First-principles data

Compound  Space group  System  Functional  Remark  Result  expt.
Al5PAs4  R3m  (11-20) surface, 4.0 Å film  PBE  -  calculated energy gap 1.99 eV  -
Ca2MgCdF8  Pmm2  -  PBEsol  doubtful  hole effective mass m_h* harmonically averaged over directions 3.295 m0  -
AlGaP2  -  (11-20)-cut slab, about 8 Å thick ({110} on the underlying cubic axes)  HSE06@PBE  -  VBM depth below vacuum 6.03 eV  -
orthorhombic Pt3Ta  Pmmn  Zn at the Pt position (Zn_Pt) (site 2 of 2), 16.7% Zn  r2SCAN  -  electronic density of states near the Fermi level (within about 0.4 eV) 0.411 states/eV per atom  -
rhombohedral SbGaSe2Te  R3m  free-standing 2D crystal, 2 layers  LDA  -  cleavage energy E_cl 0.37 J/m2  -
monoclinic ZnHg2Be  P21  -  PW91  -  electronic density of states near the Fermi level (within about 0.2 eV) 0.276 states/eV per atom  -
monoclinic BiScLi2S4 (010) surface  C2/m  3.8 Å film  PBEsol  -  average nearest-neighbour interatomic distance 2.401 angstrom; vertical distance between the film's topmost and bottommost nuclei 2.447 angstrom; minimum nearest-neighbour distance 2.380 angstrom  -
rhombohedral Hf5CN4  R-3m  neutral O interstitial (O_i), 30-atom cell  r2SCAN  -  maximum host-atom displacement 0.327 angstrom  -
titanium disilicide  -  (001)-cut slab, about 9 Å thick, with Hf for the outermost Ti  SCAN  -  work function Φ 3.65 eV  -
tetragonal zinc thiochromite  I41/amd  -  PBE  -  lattice parameter a 7.097 angstrom; length of lattice vector c 10.03 angstrom  a = 7.061, c = 9.971 Å (tetragonally distorted spinel, 9 K, synchrotron X-ray powder diffraction)
monoclinic Nb2AsP (010) surface  Pc  9.6 Å film  r2SCAN+D3(BJ)-ATM  -  CBM depth below vacuum 3.91 eV  -
GeAsSe  -  Ga at the Ge position (Ga_Ge) (site 2 of 2) in a sheet, 1 in 8  LDA  doubtful: the moment doesn't fit the electron count, so bands are partly filled on this k-mesh  cell spin magnetic moment 0.848 μB; largest local magnetic moment (spin contribution) 0.045 μB  -
LiMnAs  P4/nmm  (100) surface, 5.7 Å film  PBE  not the ground state  work function Φ 3.25 eV  -
rhombohedral GaScO3  R32  -  PBEsol  -  electron effective mass 0.44 m0  -
Hf2Sn2Se3S5  Cm  sheet, 1 layer  PET-OMAD-S+D3(BJ) (machine-learned potential)  -  cleavage energy E_cl 0.56 J/m2  -
tetragonal Al4Co (001) surface  I4/m  7.5 Å film  LDA  doubtful  electronic density of states near the Fermi level (within about 0.2 eV) 0.486 states/eV per atom  -
monoclinic Al3Ga2P5  Cm  Zn at the Al position (Zn_Al) (site 1 of 3), 11.1% Zn  r2SCAN  doubtful: the cells may differ in a second way, such as a distortion that only some of them made, so their differences needn't come from the stated change  calculated widest gap in the density of states around E_F 1.860 eV  -
rhombohedral AlPt2Ti2P  R3m  Au at the Pt position (Au_Pt) (next to 1 Al, 3 P and 4 Ti), 1 in 8  PET-OMat-S (machine-learned potential)  -  substitutional energy 1.62 eV  -
4H-tin disulfide  -  neutral S vacancy defect (Vac_S) (site 2 of 2), 24-atom cell, S-rich  r2SCAN  doubtful: it includes the strain energy of another functional's geometry  E_form 1.83 eV  -
trigonal In6N5P  P3m1  Sn at the In position (Sn_In) (site 2 of 6), 1 in 24  PBEsol  -  electronic density of states near the Fermi level (within about 0.4 eV) 0.088 states/eV per atom  -
trigonal PtSTe (11-20) surface  P3m1  5.8 Å film  PBE  -  work function Φ 5.19 eV  -
orthorhombic AlCuRuNb  Pmmm  neutral Cu-on-Nb antisite defect (Cu_Nb), 32-atom cell  r2SCAN  -  mean radial shift ⟨Δr⟩ of the defect's first neighbours (negative if inward) -0.031 angstrom; maximum host-atom displacement 0.091 angstrom  -
trigonal NbTiCN (11-20) surface  P3m1  4.4 Å film  PBEsol  -  electronic density of states near the Fermi level (within about 0.2 eV) 0.782 states/eV per atom  -
Si2SnGe  Pm  -  PBE  -  formation enthalpy 0.09 eV/atom  -